ordered GaAs0.8Sb0.2 (010) (#8), slab thickness = 8.1 Å by HSE06@PBE → ionization potential 5.2 eV
Al3PAs2 (11-20) (#156), slab thickness = 5.9 Å by HSE03 → ionization potential 5.8 eV
Cs2GeCl6, film, in (111) orientation,, thickness t ≈ 11 Å by hybrid DFT (HSE06) → ionization potential 7.5 eV
HfSSe (#156), free-standing 2D crystal, 4L by hybrid DFT (HSE06) (remark: doubtful) → ionization potential 6.2 eV
SnPb3Te2Se2, free-standing 2D crystal by WC (remark: doubtful) → ionization potential 4.2 eV
ordered ZnSe0.4Te0.6 (11-20) (#160), slab thickness = 4.2 Å by DFT-PBE → ionization potential 5.4 eV
GeSb2Se4 (R3m), sheet, 1 layer by rev-vdW-DF2 (remark: doubtful) → ionization potential 5.8 eV
gallium niobium oxide GaNbO4 (#119), (100) surface, slab thickness = 3.8 Å by DFT-PBEsol → ionization potential 7.9 eV
ordered In0.75Al0.25N (11-20) (#156), slab thickness = 3.4 Å by DFT-PBE → ionization potential 5.6 eV
Ag2HgSiTe4 (I-42m), (100) surface, 12.6 Å film by HSEsol → ionization potential 5.9 eV
HfPtS2Se2 (Pm), sheet, 1 layer by DFT (r2SCAN) (remark: doubtful) → ionization potential 6.0 eV
calcium molybdenum oxide CaMoO4, film, in (001) orientation,, ~8 Å thick, outermost O replaced by Se by DFT (LDA) → ionization potential 5.9 eV
InS (P63/mmc), sheet, 1 layer by PBE+D3(BJ) → ionization potential 6.4 eV
BiSbTe3 (#8), free-standing 2D crystal, 1L nanosheet by r²SCAN+D4 → ionization potential 5.3 eV
gallium selenide GaSe (#187), free-standing 2D crystal, 4L by rev-vdW-DF2 → ionization potential 5.3 eV [experiment: GaSe (P-6m2): ionisation energy 5.4 eV (ultraviolet photoemission in ultrahigh vacuum)]
HfZrO4 (Pc), (010) surface, 10.1 Å film by DFT-PBEsol → ionization potential 7.1 eV
Ge2NBr (Pmn21), sheet, 2 layers by rVV10 → ionization potential 5.7 eV
SrHBr (100) (#129), slab thickness = 6.3 Å by HSE06@PBE → ionization potential 6.0 eV
ordered Na0.5Li0.5C (100) (#44), slab thickness = 6.1 Å by DFT-PBE → ionization potential 5.0 eV
lead tin telluride PbSnTe2 (#12), (010) surface, slab thickness = 11.5 Å by DFT-PBE → ionization potential 4.4 eV
Ga4TeSeS2 (#8), free-standing 2D crystal, 1L nanosheet by r²SCAN+D3(BJ) (remark: doubtful) → ionization potential 5.7 eV
aluminum gallium magnesium oxide AlGaMgO4 (#160), (11-20) surface, slab thickness = 4.7 Å by DFT-PBEsol → ionization potential 6.5 eV
ordered Ge0.5Si0.5O2 (001) (#4), slab thickness = 21.1 Å by DFT-PBE → ionization potential 8.1 eV
ordered In0.5Ga0.5Se (#160), free-standing 2D crystal, 1L nanosheet by HSE06@PBE (remark: doubtful) → ionization potential 6.5 eV
Bi2O2Se (101) (#139), slab thickness = 7.5 Å by DFT (LDA) → ionization potential 5.1 eV [experiment: Bi2O2Se (I4/mmm): ionisation energy 5.1 eV (n-type, valence band level)]
CuBiOTe (100) (#129), slab thickness = 4.0 Å by DFT (r2SCAN) → ionization potential 3.7 eV
cadmium chloride CdCl2 (#166), free-standing 2D crystal, 4L by HSE06@PBE → ionization potential 8.9 eV
hafnium sulfide HfS3 (#11), free-standing 2D crystal, 3L by PBE+D3(BJ) → ionization potential 5.9 eV
MgZn2S2Se (100) (#119), slab thickness = 4.0 Å by HSE06@PBE → ionization potential 6.7 eV
Al2CS (R3m), (11-20) surface, 6.9 Å film by DFT-PBEsol → ionization potential 4.9 eV
Sr3As4 (Fdd2), (010) surface, 4.4 Å film by SCAN → ionization potential 3.5 eV
ordered GeS0.5Se0.5, free-standing 2D crystal by DFT-PBEsol → ionization potential 4.4 eV